Simulation summary

With PBEsol, we obtain for TiWPt₂Al₄ [Pmm2] ((001)-plane biaxial strain: -3%, cell clamped out of plane) a density of states within about 0.2 eV of the Fermi level of 0.495 states/eV per atom, an energy relative to the unstrained cell of 36.44 meV/atom and a mean in-plane stress, positive in tension of -13.89 GPa.

Calculations on pyrochlore bismuth iridate ((111) biaxial strain, ε = -1.5%) with r2SCAN yield a volume of 12.4 Å³/atom.

With MACE-MPA-0 (machine-learned potential), we obtain for Co₃Rh₅ [P4/mmm] (remark: without LO-TO splitting) a top optical phonon of 227 cm-1.

Calculations on La₂PtNi₃ [R-3m] with r2SCAN yield an elastic constant C33 of 175.5 GPa, an elastic constant C44 of 37.94 GPa, a Poisson's ratio (Hill average) of 0.354, a longitudinal speed of sound in a polycrystal of 4.093 km/s, a transverse speed of sound in a polycrystal of 1.944 km/s and an elastic Debye temperature of 251.8 K.

With MACE-MPA-0 (machine-learned potential), we obtain for cubic perovskite SrNbO₃ [Pm-3m] ((001) biaxial strain, ε = +2%) a volume of 14.0 Å³/atom. Experimentally, unstrained SrNbO3 (Pnma) has a volume of 13.07 Å³/atom (diffraction).

With LDA, we obtain for UAgSb₂ [P4/nmm] a volume of 22.4 Å³/atom.

Calculations on Mg₂NiCu [Fm-3m] with EAM (force field) yield an elastic constant C11 of 74.61 GPa, an elastic constant C12 of 82.81 GPa and an elastic constant C44 of 50.45 GPa.

With OFR2, we obtain for RuAgCu₂ [P2/m] a calculated band gap of 0.00 eV.

Calculations on LiNbFeSn [F-43m] ((001) biaxial strain, ε = +0.5%) with PBEsol yield a calculated band gap of 0.62 eV.

With LDA, we obtain for CoPt₇Si₂ [I4/mmm] (remark: doubtful: it includes the strain energy of another functional's geometry) an energy of formation of -0.42 eV/atom.

Calculations on cubic spinel zinc gallate (-0.8% strain applied along the [001] axis) with PBEsol yield a mean electron mass of 0.24 m_e.

With r2SCAN, we obtain for CoSnF₆ [I4/m] (AFM stacking of FM (101) layers) (remark: doubtful: the cells may differ in a second way, such as a distortion that only some of them made, so their differences needn't come from the stated change) an energy relative to the ferromagnetic start of -626.4 meV per Co atom.

Calculations on Ta₂Ti₂BiSb [I4mm] with PBEsol+DMFT yield a largest lasting moment of a d shell in the paramagnet of 0.124 μB, a largest instantaneous moment of a d shell of 1.595 μB and a mass enhancement of the quasiparticles of 1.107.

Calculations on LaMn₂Si₂N [Cmmm] (+1% strain applied along the [100] axis) with r2SCAN yield a density of states within about 0.4 eV of the Fermi level of 0.445 states/eV per atom and a largest spin moment on one atom of 2.690 μB.

With HLE17, we obtain for Al3LuSc2O9 [P3m1] a calculated band gap of 2.18 eV.

Calculations on Na₂ScSbTe₄ [P2/m] with PBEsol yield a transverse speed of sound in a polycrystal of 1.952 km/s and an elastic Debye temperature of 208.8 K.

With PBEsol, we obtain for LiTbNiSn [F-43m] a net moment of 1.50 μB/atom.

Calculations on TaVPt₈ [Cmmm] (in the unit cell of ZrTaPt₈) with optB88-vdW (remark: doubtful: the average over energy may be far from the value at the Fermi level itself, and can even change the other way) yield a density of states within about 0.2 eV of the Fermi level of 1.268 states/eV per atom.

With PBEsol, we obtain for ordered Zn₀.₃₇₅Cd₀.₆₂₅S [Pm] an energy of formation of -0.68 eV/atom.

With PBEsol, we obtain for V₅CuSi₂ [P-4m2] a volume of 12.5 Å³/atom.

With r2SCAN, we obtain for VRh₃ [Pm-3m] ((001) biaxial strain, ε = +0.8%) a volume of 13.6 Å³/atom. Experiment gives unstrained VRh3 (Pm-3m) a volume of 13.66 Å³/atom (diffraction).

With PBEsol, we obtain for chalcopyrite ZGP [I-42d] (+1% strain applied along the [110] axis) an energy relative to the unstrained cell of 0.744 meV/atom and a uniaxial stress, positive in tension of 1.288 GPa.

Calculations on Sn₂TeSe₆ [C2/m] with rev-vdW-DF2 (remark: doubtful: the gap is so narrow that the bands may be crossed or inverted) yield a calculated smallest direct gap of 0.606 eV.

Calculations on C₇F₉N [Fdd2] with vdW-DF-cx yield a calculated smallest direct gap of 4.442 eV.